First-principles data

## rhombohedral ordered PbSe0.5Te0.5 (R3m)
DFT-LDA results
atomic volume: 37.8 Å³ per atom

## tetragonal Ag2HgI4
DFT (PBE) results
atomic volume: 40.3 Å³ per atom
expt.: volume = 36.01 Å³/atom (diffraction)

## trigonal Ga6P5As (P3m1), -1% (0001) biaxial strain
PET-OMAD-S (machine-learned potential) results
atomic volume: 20.2 Å³ per atom

## tetragonal PtPdGeSi (P4mm)
PET-OMat-S (machine-learned potential) results
atomic volume: 15.6 Å³ per atom

## hexagonal Ru2Si (P6_3/mmc)
DFT (PBE) results
atomic volume: 13.5 Å³ per atom

## orthorhombic LaMnCo (Imma), +1.5% (001) biaxial strain
PET-OMat-S (machine-learned potential) results
atomic volume: 17.6 Å³ per atom

## monoclinic HfO2 (P2_1/c), [100] axis strained uniaxially by +1.5%
DFT (PBE) results
atomic volume: 11.9 Å³ per atom
expt.: unstrained HfO2 (P21/c): volume = 11.53 Å³/atom (diffraction)

## tetragonal GeSnSTe (P4/mmm), at 2 gigapascals
DFT-LDA results
atomic volume: 23.8 Å³ per atom